Simulation summary

compound & space group & system & experimental value & method & remark & result \\
\hline
monoclinic Zr$_2$N$_2$O & C2/m, monoclinic & point defect V$_\text{Zr}$ (q = 0) (5-fold site), supercell size: 30 atoms & - & DD-r2SCANH & doubtful & calculated max. energy gap near E$_F$ 1.568 eV \\
rock-salt SrS(110) slab & - & 6.3 Å thick layer & - & rVV10 & - & ionization energy 3.9 eV \\
trigonal Co$_2$AlSi$_2$ & P$\bar{3}$m1, trigonal & point defect Be$_\text{Si}$, 8.33% Be doping & - & DFT-HSE06 & - & DOS within ~0.4 eV of E$_F$ 0.290 states/eV per atom \\
WMo3P6As2 & Cm & Se substituting for P (site 2 of 6), 1 in 18 & - & r2SCAN+D3(BJ) & - & energy of substitution 1.2 eV \\
hexagonal WMo$_2$Ru$_3$ & P$\bar{6}$m2, hexagonal & point defect Mo$_\text{W}$ (q = 0), 54-atom cell, μ$_i$ = μ$_i$(pure element) & - & vdW-DF2 & doubtful: it includes the strain energy of another functional's geometry & formation energy E$_f$ -0.1 eV \\
orthorhombic Cr$_4$Ni(001) slab & Fmmm, orthorhombic & 9.9 Å thick layer & - & DFT-r2SCAN & - & nearest-neighbor distance averaged over all atoms 2.403 angstrom; slab thickness d between the centres of the outermost atoms 7.752 angstrom; closest atom–atom distance 2.398 angstrom \\
triclinic K$_2$B$_4$BiPO$_{12}$ & P$\bar{1}$, triclinic & - & - & r2SCAN+rVV10 & doubtful: it includes the strain energy of another functional's geometry & excess enthalpy over a mechanical mixture of R$\bar{3}$ KB$_2$BiO$_6$ and R$\bar{3}$ KB$_2$PO$_6$ 23.87 meV atom⁻¹ \\
Mg2PN3 & Cmc21 & B substituting for P, 1 in 6 & undoped Mg2PN3 (Cmc21): band gap 5.0 eV (powder, diffuse reflectance) & DD-RSH-CAM & - & calculated max. energy gap near E$_F$ 3.166 eV; calculated E$_{gap}$ (HOMO-LUMO) 1.337 eV; net spin magnetic moment per cell 2 μ_B; max. atomic spin moment m$_s$ 0.605 μ_B \\